{"compound": "CdIn2S4", "space_group": "Fd-3m", "method": "r²SCAN+D3", "ε_s": 12, "lab value": "static permittivity = 17"}
{"compound": "inverse perovskite LiBaF3", "method": "revPBE", "ε_s": 28, "lab value": "static permittivity = 11.71 (cubic)"}
{"compound": "wurtzite CdS", "space_group": "P63mc", "method": "HSE06 hybrid DFT", "ε_s": 9, "lab value": "static permittivity = 9.5 (single crystal, surface-wave substrate)"}
{"compound": "Ba5Ta4O15", "space_group": "P-3m1", "method": "r²SCANh", "ε_s": 37, "lab value": "static permittivity = 30 (ceramic, microwave frequency)"}
{"compound": "BaY2CuO5", "space_group": "Pnma", "method": "revPBE+D3", "ε_s": 21, "lab value": "static permittivity = 8.29 (ceramic, at 1 MHz and 10 MHz, sintered density 5.04 g/cm3)"}
{"compound": "wolframite-type MgWO4", "space_group": "P2/c", "method": "r²SCAN+D4", "ε_s": 13, "lab value": "static permittivity = 18 (298 K, eps22 component, 5-500 kHz)"}
{"compound": "sphalerite (ZnS)", "method": "PBE0", "ε_s": 8, "lab value": "static permittivity = 8.32 (experimental value quoted from earlier work)"}
{"compound": "wurtzite GaN", "space_group": "P63mc", "method": "BLYP", "ε_s": 11, "lab value": "static permittivity = 9 (300 K)"}
{"compound": "o-TbMnO3", "method": "DFT (PBE)", "ε_s": 23, "lab value": "static permittivity = 19.85 (single crystal, along c, 5 K, infrared reflectivity)"}
{"compound": "β-GaS", "method": "HSE06+D3", "ε_s": 8, "lab value": "static permittivity = 8.63 (average over crystal directions)"}
{"compound": "kotoite-type Ni3(BO3)2", "method": "r²SCAN+D3, with HSE06's ε∞", "remark": "D3 may have made this false", "ε_s": 7}
{"compound": "double perovskite Ba2ZnWO6", "method": "HSEsol", "ε_s": 30, "lab value": "static permittivity = 28.1 (ceramic, at 8 GHz, sintered at 1340 C)"}